As2 Ga3 In1 P2 (space group Pmm2) by DFT-PBEsol → computed widest DOS gap near the Fermi level EF 0.695 eV, computed energy gap between occupied and unoccupied states 0.695 eV
K2 Te2 Zn1 (space group C2/c) by r2SCANh → computed widest DOS gap near the Fermi level EF 2.940 eV, computed energy gap between occupied and unoccupied states 2.940 eV [experiment: K2 Te2 Zn1 (Ibam): band gap = 3.0 eV (powder, optical)]
Cd4 Hg2 S5 Te1 (space group C222), v_S^{0} center (site 1 of 3), 24-atom supercell by DFT-PBEsol → computed widest DOS gap near the Fermi level EF 1.070 eV, computed energy gap between occupied and unoccupied states 1.070 eV
Cd1 Mg3 S8 Zn4 (space group P3m1) by DFT (LDA) → computed widest DOS gap near the Fermi level EF 1.481 eV, computed energy gap between occupied and unoccupied states 1.481 eV
Al3 As7 Ga3 In1 (space group Cm) by DFT-HSE06 → computed widest DOS gap near the Fermi level EF 1.095 eV, computed energy gap between occupied and unoccupied states 1.095 eV
Rb2KCu3As2 (space group R-3m) by LC-ωPBE → computed widest DOS gap near the Fermi level EF 6.256 eV, computed energy gap between occupied and unoccupied states 6.256 eV
Hg1 Se1 Te2 Zn2 (space group P3m1), Hg_Zn^{0} center (site 4 of 4), 36-atom supercell by DFT-HSE06 → computed widest DOS gap near the Fermi level EF 0.374 eV, computed energy gap between occupied and unoccupied states 0.374 eV
Al6 B1 P7 (space group R3m) by DSH → computed widest DOS gap near the Fermi level EF 2.055 eV, computed energy gap between occupied and unoccupied states 2.055 eV
MgZnS2 (space group P-4m2), As substituting for S, 1 in 16 by r2SCANh → computed widest DOS gap near the Fermi level EF 1.702 eV, computed energy gap between occupied and unoccupied states 1.442 eV, net magnetic moment of the simulation cell (spin only) 1 μ_B, largest atomic spin magnetic moment 0.391 μ_B
ordered ZnS0.25Se0.75 (space group Cm) by DFT (LDA) → computed widest DOS gap near the Fermi level EF 1.405 eV, computed energy gap between occupied and unoccupied states 1.405 eV
orthorhombic InS (space group Pnnm), Pb substituting for S, 1 in 16 by DFT-HSE06 (remark: doubtful) → computed widest DOS gap near the Fermi level EF 0.587 eV [experiment: undoped InS (β, orthorhombic, Pnnm): band gap = 2.07 eV (indirect)]
Hg1 S3 Zn2 (space group R3) by DFT-HSE06 → computed widest DOS gap near the Fermi level EF 2.001 eV, computed energy gap between occupied and unoccupied states 2.001 eV
ordered Sn0.75Si0.25O2 (space group Immm) by DFT-HSE06 → computed widest DOS gap near the Fermi level EF 3.388 eV, computed energy gap between occupied and unoccupied states 3.388 eV
galena (lead sulfide) (space group Fm-3m), Ir_Pb center, substituted fraction x = 1/16 by revPBE0 (remark: doubtful) → computed widest DOS gap near the Fermi level EF 0.248 eV, computed energy gap between occupied and unoccupied states 0.000 eV, net magnetic moment of the simulation cell (spin only) 0.492 μ_B, largest atomic spin magnetic moment 0.157 μ_B [experiment: undoped PbS (Fm-3m): band gap = 0.41 eV (bulk)]
Ba2 Bi1 Nb1 O6 (space group R-3), v_Ba^{0} center, 30-atom supercell by DFT-HSE06 → computed widest DOS gap near the Fermi level EF 1.767 eV, computed energy gap between occupied and unoccupied states 1.767 eV [experiment: Ba2 Bi1 Nb1 O6 (double perovskite, R-3): band gap = 2.8 eV (film, 300 K, UV-vis-NIR absorption)]
Mg3S2Se (space group Cc), neutral S vacancy (site 2 of 2), 48-atom cell by WC → computed widest DOS gap near the Fermi level EF 2.152 eV, computed energy gap between occupied and unoccupied states 2.152 eV
BiSBr (bismuth sulfobromide) (space group P21/m), v_Bi^{0} center, 24-atom supercell by rVV10 → computed widest DOS gap near the Fermi level EF 0.767 eV, computed energy gap between occupied and unoccupied states 0.000 eV [experiment: undoped BiSBr (SbSI type, Pnma): band gap = 1.88 eV]
Ga2AlPSb2 (space group Cm), Ge substituting for Sb, 1 in 10 by DFT-r2SCAN → computed widest DOS gap near the Fermi level EF 0.884 eV, computed energy gap between occupied and unoccupied states 0.000 eV
I2 O7 Ti1 (space group Cmc21), v_O^{0} center (site 4 of 4), 40-atom supercell by DFT-HSE06 → computed widest DOS gap near the Fermi level EF 3.228 eV, computed energy gap between occupied and unoccupied states 3.228 eV
wurtzite InAs (space group P63mc), Al substituting for In, 12.5% Al by CAM-B3LYP → computed widest DOS gap near the Fermi level EF 2.950 eV, computed energy gap between occupied and unoccupied states 2.950 eV [experiment: InAs (wurtzite, P63mc): band gap = 0.44 eV (nanostructure, 300 K, polarized photocurrent spectroscopy)]
Be2Si2PAs3 (space group C2) by DFT-HSE06 → computed widest DOS gap near the Fermi level EF 1.580 eV, computed energy gap between occupied and unoccupied states 1.580 eV
F6 Pb1 Pd1 (space group R-3m), Ga_Pd center, substituted fraction x = 1/4 by DFT-r2SCAN → computed widest DOS gap near the Fermi level EF 2.105 eV, computed energy gap between occupied and unoccupied states 0.000 eV
LiFeSn2O6 (space group C2/c), Cd substituting for Fe, 1 in 4 by DFT-r2SCAN (remark: not the ground state) → computed widest DOS gap near the Fermi level EF 1.307 eV, computed energy gap between occupied and unoccupied states 0.019 eV
Cl1 La1 Se1 (space group Pnma), v_La^{0} center, 24-atom supercell by DFT-HSE06 → computed widest DOS gap near the Fermi level EF 0.873 eV, computed energy gap between occupied and unoccupied states 0.785 eV, net magnetic moment of the simulation cell (spin only) 1 μ_B, largest atomic spin magnetic moment 0.212 μ_B